Calculated properties

Compound	Symmetry	Case	Theory	Remark	Result	observed
monoclinic IrPSb	P21/c, #14	biaxially strained by -1.5% in the (001) plane	DD-RSH-CAM+SOC	-	calculated min. direct gap 1.219 eV	-
Sr2HgGe	Fm-3m	-	DFT-LDA	-	formation enthalpy -0.65 eV per atom	-
trigonal vanadium(IV) telluride (VTe2)	P-3m1, #164	[1-100], [0001] shear strain component = +3.6%	rVV10	-	density of states within about 0.2 eV of the Fermi energy 0.879 states/eV per atom; ⟨vF⟩ 1.862 10⁵ m/s; spin polarization P close to the Fermi level 74.33 %; maximum atom-resolved spin moment 1.358 μ_B; E_strain 1.603 meV atom⁻¹; shear stress 0.514 GPa	-
tetragonal ordered SrS0.25Se0.75	P4/mmm, #123	-	PET-OMAD-S (machine-learned potential)	-	lowest zone-center optical phonon frequency (negative if imaginary) 48.70 cm^-1; orientation-averaged phonon thermal conductivity at 300 K 7.973 W m⁻¹ K⁻¹; lattice thermal conductivity perpendicular to the c axis at 300 K 8.627 W m⁻¹ K⁻¹; κL,c(300 K) 6.666 W m⁻¹ K⁻¹; average κL at 300 K (isotopically pure) 8.165 W m⁻¹ K⁻¹	-
CsCl-type CoHf	-	-	MACE-MPA-0 (machine-learned potential)	not the ground state; without LO-TO splitting	highest-frequency Γ mode without LO–TO splitting 132 cm^-1	-
rhombohedral BY	R-3m, #166	-	HSE03	-	cell volume per atom 17.2 Å3/atom	-
Bi4S4Br2ICl	Fmm2	-	r2SCAN+D4+SOC	-	cell volume per atom 31.9 Å3/atom	-
L12 AlCu3	Pm-3m, #221	-	rVV10	without LO-TO splitting	highest-frequency Γ mode without LO–TO splitting 283 cm^-1	-
tetragonal elemental antimony (Sb)	I4/mmm, #139	-	HSE03	-	cell volume per atom 27.2 Å3/atom	Sb (R-3m): volume 29.96 Å³/atom (4 K, diffraction)
MgTiN2	R-3m	at 3 GPa	DFT (PBEsol)	-	calculated energy gap 0.30 eV	-
cubic CHf3N3Nb	Pm-3m, #221	-	PET-OMAD-S (machine-learned potential)	-	compression modulus 263 GPa	-
trigonal ordered Nb0.5Ta0.5S1.5Te0.5	P3m1, #156	-	rVV10	-	cell volume per atom 21.9 Å3/atom	-
ZrCuGe	P63/mmc	-	DFT (PBEsol)	-	in-plane ρλ product 22.55 10⁻¹⁶ Ω m²; ρ0 × λ (∥ c) 10.32 10⁻¹⁶ Ω m²; Poisson's ratio (Voigt–Reuss–Hill average) 0.278; vL (polycrystal) 5.546 km s⁻¹; transverse elastic wave velocity in the polycrystal 3.077 km s⁻¹; θD from the mean sound velocity 405.3 K	-
hexagonal Cu2MgY	P63/mmc, #194	-	PET-OMat-S (machine-learned potential)	-	lowest zone-center optical phonon frequency (negative if imaginary) 77.13 cm^-1	-
orthorhombic Cd2SeTe2Zn	C222, #21	-	DFT (PBEsol)	-	cell volume per atom 26.7 Å3/atom	-
CdPbO3	R-3	-	SevenNet-0 (machine-learned potential)	-	elastic stiffness c44 26.53 GPa; Poisson's ratio (Voigt–Reuss–Hill average) 0.357; vL (polycrystal) 4.290 km s⁻¹; transverse elastic wave velocity in the polycrystal 2.020 km s⁻¹; θD from the mean sound velocity 276.1 K	-